intermetallic Y3Hg2Ga (P4/mmm); HSE06; formation energy: -0.63 eV per atom
ruthenium tungsten nitride (RuW2N3) (R32); r2SCAN; formation energy: 0.05 eV per atom
Fr2Mn2BrCl5 (Amm2); SCAN+rVV10 (remark: not the ground state; doubtful: it includes the strain energy of another functional's geometry); formation energy: -1.90 eV per atom
Li3HF2 (P-3m1); MS0; formation energy: -2.19 eV per atom
calcium mercury zinc telluride (Ca2HgZnTe4) (R3m); HSE06; formation energy: -0.96 eV per atom
SrMgZn2F8 (Cmmm); optB86b-vdW (remark: doubtful: it includes the strain energy of another functional's geometry); formation energy: -3.09 eV per atom
A15 Nb3Ga (Pm-3n); PBEsol; formation energy: -0.21 eV per atom
Ag3AuInSn (P3m1); LDA (remark: doubtful: it includes the strain energy of another functional's geometry); formation energy: 0.03 eV per atom
intermetallic BaPdZn2 (R-3m); r2SCAN; formation energy: -0.46 eV per atom
SnGeSi6 (R3m); HSE06 (remark: doubtful: it includes the strain energy of another functional's geometry); formation energy: 0.08 eV per atom
Rb4Br2IClF4 (Amm2); SevenNet-l3i5 (machine-learned potential); formation energy: -1.89 eV per atom
Ga6As5Sb (Pmm2); PBEsol; formation energy: -0.27 eV per atom
W4VC5 (P-6m2); PBEsol; formation energy: -0.23 eV per atom
GaAlPBi (P-4m2); r2SCAN; formation energy: -0.20 eV per atom
La2GeSi (Amm2); BEEF-vdW; formation energy: -0.76 eV per atom
sodium rhodium fluoride (NaRhF6) (R-3); r2SCAN; formation energy: -1.99 eV per atom
yttrium gold zinc silicide (Y2AuZnSi2) (P-6m2); PBEsol; formation energy: -0.78 eV per atom
NaLaHfSnO6 (R3); r2SCAN; formation energy: -2.93 eV per atom
Cs2Ge2BrCl5 (Cm); PET-MAD-S 1.6 (machine-learned potential); formation energy: -1.45 eV per atom
Ag2Ga2SeSTe2 (P1); MS-PBEl; formation energy: -0.33 eV per atom
WSi (P213); HSE06 (remark: doubtful: it includes the strain energy of another functional's geometry); formation energy: -0.18 eV per atom
Hg2Zn2SeTe3 (P-4m2); rSCAN (remark: doubtful: it includes the strain energy of another functional's geometry); formation energy: -0.40 eV per atom
intermetallic Pt3Mg (Cmmm); HSE06; formation energy: -0.63 eV per atom; vs observed: Pt3Mg (Pm-3m): formation enthalpy -0.4612 eV/atom (powder, 298 K, solution calorimetry in tin)
calcium niobium oxide (Ca3Nb2O8) (C2/m); r2SCAN; formation energy: -3.17 eV per atom